formula	space group	system	method	remark	result	experimental value
monoclinic YB3O6	C2	-	HSE06	-	computed smallest direct band-gap energy E_g,dir 7.06 eV	-
orthorhombic La2PtGe2	Cmcm	-	r²SCAN	-	average volume per atom 24.9 A^3/atom	-
hexagonal NaCdP(10-12) surface	P63/mmc	-	r²SCAN	perhaps lowered by a distortion	E_surf 0.41 J/m^2	-
rhombohedral Ba2Sr2MnFeTaWO12	R3	-	r²SCAN	-	magnetic moment 0.00 μB/atom	-
rhombohedral Li12MnO7	R-3m	-	r2SCAN+U	-	heat of formation -2.02 eV/atom	-
orthorhombic V3Sb2	Pna21	-	r2SCAN+rVV10	-	maximum local magnetic moment 1.89 μB; net magnetization 0.00 T; unsigned degree of spin polarisation at E_F 0.00 %	-
trigonal BaIr2O6	P-31m	-	r²SCAN	-	magnetic moment 0.00 μB/atom	-
monoclinic BaLaYHfO6	P21	-	HSE06	-	computed smallest direct band-gap energy E_g,dir 5.98 eV; computed band gap with SOC 5.95 eV	-
monoclinic BaNiC	P21/m	-	r²SCAN	the magnetic order is undecided	magnetic moment 0.05 μB/atom	-
monoclinic Nb2S5	C2/m	-	r2SCAN+rVV10	-	heat of formation -1.06 eV/atom	-
triclinic Zr3B2P8O24F10(100) surface	P-1	-	r2SCAN+rVV10	-	ionisation energy 8.64 eV	-
monoclinic As2Se3	C2/m	-	r2SCAN+rVV10	-	shear modulus 20 GPa; elastic modulus 49 GPa	As2Se3 (amorphous): shear modulus 8 GPa; As2Se3 (amorphous, glass): Young's modulus 18.3 GPa
cubic Rb2HfIrO6	Fm-3m	-	HSE06	-	computed smallest direct band-gap energy E_g,dir 1.01 eV	-
LiMg2CoFeS5	P1	temperature: 1200	PET-OMat, by classical dynamics at 300 K	-	coefficient of linear thermal expansion (CLTE) at 300 K from MD simulations using a universal machine-learning potential 7.9 ppm/°C	-
ThTe2	P4212	-	r2SCAN+rVV10	-	heat of formation -1.42 eV/atom	-
monoclinic PtHfIrO6	P21/c	-	r²SCAN	-	magnetic moment 0.02 μB/atom	-
triclinic Cr2Sn2S5	P1	-	r2SCAN+rVV10	-	heat of formation -0.79 eV/atom	-
tetragonal CuBeO2(100) surface	P42/mmc	-	r²SCAN	-	E_surf 1.28 J/m^2	-
CrTi2O6	I41md	-	a test of r2SCAN+U's magnetic order (no splitting calculated)	not an altermagnet	average altermagnetic splitting ⟨ΔE⟩ from HSE06 0.000 eV	-
monoclinic Rb7K2Pt2C4I5	C2/m	-	r2SCAN+rVV10	-	calculated density 3.89 g/cm^3; signed distance to the hull of all other phases (positive above) 35 meV/atom; cohesive energy per atom 3.79 eV/atom	-
MgFe4P2	Pnnm	-	r²SCAN	-	heat of formation -0.29 eV/atom	-
orthorhombic SrCoN	Cmcm	-	r²SCAN	not an altermagnet	current spin polarization P (maximized over direction) 0.00 %; max. AM spin splitting 0.00 eV; average altermagnetic spin splitting 0.000 eV	-
RhOSe	C2/c	-	r2SCAN+rVV10	-	average volume per atom 14.6 A^3/atom	-
PtGa2SiS6	P-1	-	HSE06+D3	-	heat of formation -0.70 eV/atom	-
ScGa5As	P-1	-	r²SCAN	-	average volume per atom 20.1 A^3/atom	-
S	I41/acd	-	r2SCAN+D4	-	average volume per atom 26.4 A^3/atom	S (Fddd): volume 26.15 Å³/atom (293 K, diffraction)
beta-WB	Cmcm	-	r²SCAN	-	average volume per atom 10.3 A^3/atom	WB (I41/amd): volume 10.27 Å³/atom (diffraction)
fluorite CaF2	-	-	r²SCAN	-	shear modulus 44.2 GPa; elastic modulus 114 GPa	shear modulus 44.4 GPa (fluorite), Young's modulus 110 GPa
rhombohedral Li2Hf2IrPtAlSn	R3m	-	r2SCAN with spin-orbit coupling	-	VBM spin splitting (r2SCAN) 78 meV; r2SCAN k-linear spin-splitting coefficient at the VBM 0.30 eV Å; Rashba character of the spin texture around the valence band maximum in r²SCAN 8 %; single-axis spin fraction at the valence band edge in r²SCAN 77 %; r2SCAN overall share of valence-band-edge spins along a single axis 47 %	-
orthorhombic YMoO3	Pnma	-	HSE06	-	computed smallest direct band-gap energy E_g,dir 2.70 eV; calculated density 6.40 g/cm^3	-
monoclinic La5Ni2As	C2/m	non-spin-polarized	r²SCAN	-	heat of formation -0.59 eV/atom	-
orthorhombic Co3Ni4Pt	Amm2	-	r²SCAN	-	maximum local magnetic moment 2.11 μB; net magnetization 1.21 T; unsigned degree of spin polarisation at E_F 66 %; energy of the lowest non-ferromagnetic order relative to the ferromagnetic state 91 meV per magnetic atom	-